Simulation summary

With DFT (PBEsol), we obtain for CuFe5Se6 (P-3m1) (-2% uniaxial strain along [11-20]) a net moment of 0.6 μB per atom. With revTPSS, we obtain for Fe2Ni3 (P-3m1) a net moment of 1.4 μB per atom. Experiment gives Fe0.4Ni0.6 (alloy, Fm-3m) a saturation moment per atom of 1.5 μB (magnetisation). Calculations on a 2D slab of VSnS2Se2 with WC yield a net moment of 0.1 μB per atom. With DFT-LDA, we obtain for ScVSe2Te2 (P-6m2) (+2% biaxial strain in the (0001) plane) a net moment of 0.1 μB per atom. Calculations on Cs2CoTi2O6 (C2221) with r2SCAN meta-GGA yield a net moment of 0.3 μB per atom. With DFT (PBEsol), we obtain for Cu2MnHfS4 (I-42m) (remark: not the ground state) a net moment of 0.6 μB per atom. With rev-vdW-DF2, we obtain for SbVS4 (P-6m2) (on the lattice of SbNbS4) a net moment of 0.1 μB per atom. With DFT (PBE), we obtain for Mo3MnC3 (Cmcm) a net moment of 0.0 μB per atom. Calculations on Sr2FeAl3O8 (P21) with r2SCAN meta-GGA yield a net moment of 0.4 μB per atom. With DFT (PBE), we obtain for MnFe2Pd3 (P4/mmm) (on the lattice of MnFe2Ni3) a net moment of 1.4 μB per atom. With r2SCAN meta-GGA, we obtain for MnFePt6 (Fm-3m) (remark: not the ground state) a net moment of 1.2 μB per atom. With DFT (PBE), we obtain for CaCoNiBi2 (I-4m2) a net moment of 0.2 μB per atom. With r2SCAN meta-GGA, we obtain for CdMnTi2O6 (Pmc21) a net moment of 0.0 μB per atom. Calculations on La2CoAlO6 (P4/mmm) (at 5 GPa) with DFT (PBE) yield a net moment of 0.1 μB per atom. With DFT (PBEsol), we obtain for MnCoFe2 (C2/m) (remark: doubtful) a net moment of 0.6 μB per atom. Calculations on TaNi3 (I4/mmm) (on the lattice of TaPd3) with revTPSS yield a net moment of 0.0 μB per atom. Calculations on VPtSe4 (P-3m1) with PBE+D3(BJ) yield a net moment of 0.2 μB per atom. With SCAN, we obtain for rutile MnF2 (P42/mnm) (+1.2% biaxial strain in the (001) plane) (remark: not the ground state) a net moment of 1.7 μB per atom. Calculations on Ca2CoMoO6 (I4/m) with PBE+U yield a net moment of 0.0 μB per atom. With DFT-LDA, we obtain for YCo3 (R-3m) (-2.4% biaxial strain in the (0001) plane) a net moment of 0.5 μB per atom. Experiment gives unstrained YCo3 (R-3m) a saturation moment per atom of 0.38 μB (crystalline, average Co moment). Calculations on Co3ZnF8 (P2/m) with DFT (PBEsol) yield a net moment of 0.8 μB per atom. With r2SCAN meta-GGA, we obtain for RuCo (R-3m) (remark: not the ground state) a net moment of 1.1 μB per atom. With DFT (PBE), we obtain for W3Mo3Co7 (R3m) (+3% uniaxial strain along [0001]) a net moment of 0.1 μB per atom. Calculations on Cs2LiCr3F12 (R-3m) with PBE+U yield a net moment of 0.5 μB per atom. With r2SCAN meta-GGA, we obtain for Cu2CoNi9O16 (P-4m2) a net moment of 0.0 μB per atom. Calculations on Nb3Co3Ge2Si (P-62m) (-3% biaxial strain in the (10-10) plane) with DFT (PBE) yield a net moment of 0.0 μB per atom. With DFT (PBEsol), we obtain for MoCo2 (Fd-3m) (on the lattice of TiCo2) a net moment of 0.4 μB per atom. Calculations on CuCrHfSe4 (P2/m) (+2% uniaxial strain along [001]) with DFT (PBEsol) yield a net moment of 0.4 μB per atom. Calculations on Co3NiSiSn (P3m1) with DFT-LDA yield a net moment of 0.0 μB per atom. Calculations on MnFeCo3Ni3 (R-3m) (-0.8% biaxial strain in the (0001) plane) with DFT (PBE) yield a net moment of 1.4 μB per atom. With DFT (PBE), we obtain for Ti2TaWCo8 (R3m) (-1% biaxial strain in the (0001) plane) a net moment of 0.2 μB per atom. Calculations on RbNaCuBr4 (I-4m2) with r2SCAN meta-GGA yield a net moment of 0.1 μB per atom.